Compound & Space group & System & Functional & Remark & Result & experiment \\
\hline
Sr$_{8}$N$_{4}$O & F$\bar{4}$3m & - & PBEsol & - & bulk modulus 45 GPa & - \\
Mn$_{4}$Co$_{8}$Zn$_{3}$In & Pm$\bar{3}$m & - & LDA & - & formation energy 0.05 eV per atom & - \\
CoNi & R$\bar{3}$m & - & r2SCAN+rVV10 & - & net magnetic moment 1.27 μB per atom & CoNi (Fm-3m): saturation moment per atom 1.2 μB (extrapolated to 0 K and infinite field, magnetic induction) \\
(010) Ti$_{3}$C surface & Immm & d$_{slab}$ = 12.5 Å & PBEsol & - & work function 3.70 eV & - \\
(11$\bar{2}$0) SrCa$_{8}$Pd$_{6}$ surface & R$\bar{3}$ & d$_{slab}$ = 8.6 Å & rev-vdW-DF2 & doubtful: it includes the strain energy of another functional's geometry & surface energy 0.83 J/m² & - \\
(010) CoRhAs$_{2}$ surface & P2$_{1}$/m & d$_{slab}$ = 3.5 Å & r2SCAN+rVV10 & doubtful & density of states within about 0.2 eV of the Fermi level 0.607 states/eV per atom & - \\
ordered MgSe$_{0.5}$Te$_{0.5}$ & Cm & As$_\text{Se}$ center (site 2 of 2), 1-in-12 replacement & DD-r2SCANH & doubtful & calculated widest gap near the Fermi level 1.866 eV & - \\
La6Bi2AsTe3 & P-1 & Ge substituting for Bi, 1 in 6 & PBEsol & - & substitution energy 0.18 eV & - \\
Ca$_{2}$Rh$_{3}$As & R$\bar{3}$m & - & SOGGA & - & density of states within about 0.4 eV of the Fermi level 0.578 states/eV per atom & - \\
HfPt3S8 & C2/m & sheet, 2 layers & r2SCAN+D3(BJ) & - & electron affinity 5.26 eV & - \\
Ti$_{3}$GaAl$_{2}$ & - & (100)-oriented film, ~8 Å thick ({112} of the parent tetragonal lattice), outermost Al replaced by In & WC+SOC & - & work function 4.18 eV & - \\
HgGeS & - & (11-20) film, about 9 Å thick, with Pb for the outermost Ge & r2SCAN & - & electron affinity 3.43 eV & - \\
CsICl6 & R-3m & - & LDA & - & elastic constant C13 10.93 GPa; elastic constant C33 46.20 GPa; elastic constant C44 5.52 GPa; Poisson's ratio (Hill average) 0.322; longitudinal speed of sound in a polycrystal 3.003 km/s; transverse speed of sound in a polycrystal 1.539 km/s & - \\
ordered Sn$_{0.5}$Ge$_{0.0625}$Si$_{0.4375}$ & P$\bar{4}$ & Si$_\text{i}^{0}$ center, 32-atom cell, μ$_{i}$ = μ$_{i}$(pure element) & HSE06 & doubtful: it includes the strain energy of another functional's geometry & formation energy 3.22 eV & - \\
V$_{3}$Pd$_{6}$CuAg$_{2}$ & Cmmm & - & PBEsol & - & volume 14.2 Å³ per atom & - \\
TaMn$_{2}$B$_{4}$ & Immm & P$_\text{B}$ center (3-fold site), 1-in-20 replacement & r2SCAN & doubtful & substitution energy 3.07 eV & - \\
ordered Cd$_{0.5}$Hg$_{0.25}$Zn$_{0.25}$S & Pm & Cu$_\text{Hg}$ center, 1-in-4 replacement & r2SCAN & - & net spin moment of the cell 0.969 μB; largest spin moment on one atom 0.374 μB & - \\
(001) W$_{3}$Cr$_{2}$ surface & P4/mmm & d$_{slab}$ = 7.6 Å & PBEsol & - & surface energy 4.21 J/m² & - \\
Ba$_{3}$ScSn$_{2}$O$_{9}$ & P$\bar{3}$m1 & - & HSE06 & - & density of states within about 0.4 eV of the Fermi level 0.528 states/eV per atom & - \\
PdPtCo$_{2}$Ge$_{2}$ & P4mm & Co$_\text{Pt}^{0}$ center, 24-atom supercell & r2SCAN+rVV10 & - & density of states within about 0.4 eV of the Fermi level 0.540 states/eV per atom; spin polarisation near the Fermi level -57.27 %; net spin moment of the cell 8.14 μB; largest spin moment on one atom 1.490 μB & - \\
ScAlN2 & P4/nmm & (101) surface, 11.5 Å film & HSE06 & - & calculated smallest direct gap 0.807 eV & - \\
Y4Sb3Bi & I4/mmm & - & HSE06 & doubtful: the average over energy may be far from the value at the Fermi level itself, and can even change the other way & density of states within about 0.4 eV of the Fermi level 0.094 states/eV per atom & - \\
ordered Ga$_{0.2}$Al$_{0.8}$P$_{0.2}$Sb$_{0.8}$ & Imm2 & - & HSE06 & - & volume 27.3 Å³ per atom & - \\
TiWAl$_{6}$ & C2/m & Zr$_\text{Ti}$ center, 1-in-6 replacement & SevenNet-l3i5 (machine-learned potential) & doubtful: it relaxed to a cell whose proportions differ from the given one's by over 8% & substitution energy -0.22 eV & - \\
CsLiCdTe2 & I-4m2 & (100) surface, 6.9 Å film & HSE06 & - & calculated smallest direct gap 2.075 eV & - \\
YPt4Ge & Pmma & (001) surface, 13.7 Å film & r2SCAN+SOC & - & work function 3.80 eV & - \\
(110) IrPtNi$_{3}$Al$_{5}$ surface & P4mm & d$_{slab}$ = 6.2 Å & r2SCAN & doubtful & density of states within about 0.2 eV of the Fermi level 0.403 states/eV per atom & - \\
Ba$_{2}$HgPSb & P$\bar{1}$ & - & HSE06 & - & calculated widest gap near the Fermi level 0.771 eV; calculated gap between filled and empty levels 0.771 eV & - \\
Cd5ZnS6 & Pm & Li substituting for Cd (site 1 of 5), 1 in 20 & LDA & doubtful: it includes the strain energy of another functional's geometry & substitution energy -0.06 eV & - \\
Be2Cu4SiGeSe8 & Imm2 & - & HSE06 & doubtful: it includes the strain energy of another functional's geometry & formation energy -0.46 eV per atom & - \\
Cu$_{2}$Al$_{3}$ & P$\bar{3}$m1 & - & r2SCAN & - & lattice constant a 4.100 Å; lattice constant c 4.994 Å & a = 4.106, c = 5.094 Å (powder) \\
MnGaGe & P4/nmm & - & PBEsol & - & elastic constant C13 77.93 GPa; elastic constant C33 257.1 GPa; elastic constant C44 82.44 GPa; largest spin moment on one atom 1.724 μB; Poisson's ratio (Hill average) 0.296; longitudinal speed of sound in a polycrystal 5.303 km/s & ordered moment 1.66 μB (Cu2Sb type, for Mn, M(I) site) \\